Simulation summary

WC gives orthorhombic Ti5NiBSi2 (Amm2) a volume of 13.6 Å³ per atom. PBEsol gives LiPb (Amm2) a volume of 22.9 Å³ per atom. Measurements on LiPb (R-3m) find a volume of 22.21 Å³/atom (diffraction). PBE predicts that Ta10Ge3Si3 (Fmm2) (+3% uniaxial strain along [001]) has a volume of 16.7 Å³ per atom. GFN1-xTB (tight binding) predicts that Mo6SnS8 (R-3) (-0.8% biaxial strain in the (10-10) plane) has a volume of 18.6 Å³ per atom. Experimentally, unstrained Mo6SnS8 (R-3) has a volume of 18.39 Å³/atom (diffraction). r2SCAN gives rhombohedral MgInAlO4 (R3m) (pressure: 4.5 GPa) a volume of 10.9 Å³ per atom. r²SCAN+rVV10 predicts that wurtzite indium antimonide has a volume of 34.8 Å³ per atom. Measurements on InSb (F-43m) find a volume of 33.98 Å³/atom (diffraction). LDA gives simple cubic tin a volume of 27.0 Å³ per atom. Experimentally, Sn (I41/amd) has a volume of 27.06 Å³/atom (298 K, diffraction). PBEsol predicts that orthorhombic Si2CSn (Pmm2) has a volume of 17.2 Å³ per atom. PBEsol gives monoclinic IrCoSi2 (P2_1) (ε_[100] = -1%, uniaxial) a volume of 12.0 Å³ per atom. PET-OMat-S (machine-learned potential) gives trigonal CsKHfF6 (P3m1) (+2.4% isotropic strain within the (0001) plane) a volume of 19.8 Å³ per atom. TPSS gives YScGaN3 (P3m1) a volume of 11.9 Å³ per atom. PET-OMat-S (machine-learned potential) predicts that monoclinic ordered TiGe0.5Si1.5 (C2) (-1.5% isotropic strain within the (001) plane) has a volume of 14.3 Å³ per atom.